DFT results

formula  space group  case  functional  remark  highest phonon wavenumber at q = 0 (without LO–TO splitting) [cm⁻¹]  lab value
Ge3Si  P3m1  -0.5% uniaxial strain along [0001]  GFN1-xTB (tight binding)  without LO-TO splitting  325  -
Sn3Ge3Si2  Pmm2  -  PET-OMAD-S (machine-learned potential)  without LO-TO splitting  347  -
pyrite-type magnesium ditelluride  Pa-3, no. 205  +1.5% biaxial strain in the (111) plane  DFT-PBEsol  without LO-TO splitting  221  -
L10 PtZn  -  +1% biaxial strain in the (001) plane  DFT (LDA)  without LO-TO splitting  212  -
ordered Sr₀.₅Ba₀.₅ZrO₃  Amm2, no. 38  -  rigid-ion Morse (force field)  doubtful; without LO-TO splitting  871  -
gallium(II) selenide (GaSe)  -  sheet, +1.5% uniaxial strain along a shortest lattice vector  DFT-r2SCAN  without LO-TO splitting  306  -
TaSiC2  P-4m2  -  PET-OMat-S (machine-learned potential)  without LO-TO splitting  712  -
ordered CdS₀.₅Se₀.₅  R3m, no. 160  -  DFT-PBEsol  without LO-TO splitting  263  -
Cs2SiF6  Fm-3m  +1% uniaxial strain along [111]  r2SCAN+D3(BJ)  without LO-TO splitting  721  unstrained Cs2SiF6 (Fm-3m): highest zone-centre phonon 723 cm⁻¹ (powder, infrared absorption in Nujol mull)
ordered Sc₀.₅Ga₀.₅N  P4/mmm, no. 123  -  DFT-PBEsol  without LO-TO splitting  551  -
cubic BaMoO₃  -  at 6 GPa  PET-MAD-S 1.6 (machine-learned potential)  without LO-TO splitting  569  -
MnRu₃  P4/mmm, no. 123  -  DFT-PBEsol  doubtful; without LO-TO splitting  261  -
cadmium(II) chloride (CdCl₂)  R-3m, no. 166  -0.75% biaxial strain in the (0001) plane  rev-vdW-DF2  without LO-TO splitting  225  -
ordered Ta₀.₅Nb₀.₅Bi  Imm2, no. 44  -  DFT (LDA)  without LO-TO splitting  217  -
ordered HfS₀.₅Se₁.₅  P3m1, no. 156  +2% biaxial strain in the (0001) plane, other dimensions held  r2SCAN+rVV10  without LO-TO splitting  293  -
ZrSnSe₄  P2/m, no. 10  -  DFT (LDA)  without LO-TO splitting  247  -
niobium monoxide (NbO)  Pm-3m, no. 221  -  MACE-MPA-0 (machine-learned potential)  without LO-TO splitting  449  -
ordered Ba₀.₅Ca₀.₅CO₃  R-3m, no. 166  -  DFT-PBEsol  without LO-TO splitting  1459  Ba0.5Ca0.5CO3 (P21/m): highest zone-centre phonon 1511 cm⁻¹ (295 K, Raman scattering)
ZnAl₂  P-3m1, no. 164  -1% biaxial strain in the (0001) plane  DFT-r2SCAN  doubtful: the k-mesh, or the interpolation on it, may be too coarse; without LO-TO splitting  289  -
Co2NiAg  Pmm2  -  MACE-MPA-0 (machine-learned potential)  without LO-TO splitting  241  -
InGa₂N₃  I-4m2, no. 119  -1% biaxial strain in the (001) plane  GFN1-xTB (tight binding)  without LO-TO splitting  478  -
cubic gallium(III) phosphide  -  -  PBE+D3  without LO-TO splitting  351  highest zone-centre phonon 365 cm⁻¹ (zincblende, quoted experimental phonon frequency)
B₃N₂As  Cm, no. 8  -  rev-vdW-DF2  without LO-TO splitting  1166  -
1T-niobium ditelluride  P-3m1, no. 164  -  PBE+D3(BJ)  without LO-TO splitting  259  NbTe2 (monoclinic distorted 1T, C2/m): highest zone-centre phonon 254.1 cm⁻¹ (Raman spectroscopy)